We ran HSE on scandium incorporated on the titanium sublattice in Mg1 O5 Ti1 Zr1 (space group Cmc2_1) (site fraction 1/6) and found that its calculated max. energy gap near EF is 2.655 eV, its calculated energy of the lowest unoccupied state relative to the highest occupied state is 2.386 eV, its M_tot per cell is 1 Bohr magnetons and its largest local spin magnetic moment μ_spin is 0.694 Bohr magnetons.
We ran r²SCAN on tetragonal lanthanum niobate and found that its calculated max. energy gap near EF is 4.669 eV and its calculated energy of the lowest unoccupied state relative to the highest occupied state is 4.669 eV. In experiments on LaNbO4 (monoclinic fergusonite, C2/c), the band gap is 4.35 eV (powder, UV-vis diffuse reflectance).